cubic K2BiNbO6 in Fm-3m | r2SCAN | lattice constant a 8.159 Å | density 5.822 g/cm³ | mean distance to the nearest neighbour 2.174 Å | mean distance from K to its 12 nearest neighbours 2.885 Å
trigonal In2AlPSb2 in P3m1, (11-20) face, 4.4 Å thick | PBEsol | electron affinity 3.74 eV
wurtzite zinc oxide in P63mc, neutral interstitial Cu atom, supercell size: 36 atoms, chemical potential limit: Zn-rich | PBE | defect formation energy 3.29 eV
orthorhombic Sc2Ta2GaAs in F222, (110) face, 4.5 Å thick | PBE | surface energy 1.52 J/m2
orthorhombic barium titanate in Amm2 | PBEsol | lattice constant a 3.954 Å | lattice constant b 5.655 Å | lattice constant c 5.672 Å; vs observed: a = 3.986, b = 5.674, c = 5.69 Å (diffraction, on the paper's own axes)
rutile hafnium oxide, (001) face, 11.2 Å thick | PBE | electron affinity 2.00 eV; vs observed: HfO2 (phase not stated): electron affinity 2.5 eV
Pt2SSe3 in Pm, sheet, 2 layers | rev-vdW-DF2 | calculated smallest direct gap 0.817 eV
pyrite-type CdS2 in Pa-3, (001) surface, 9.4 Å film | PBE | surface energy 0.26 J/m2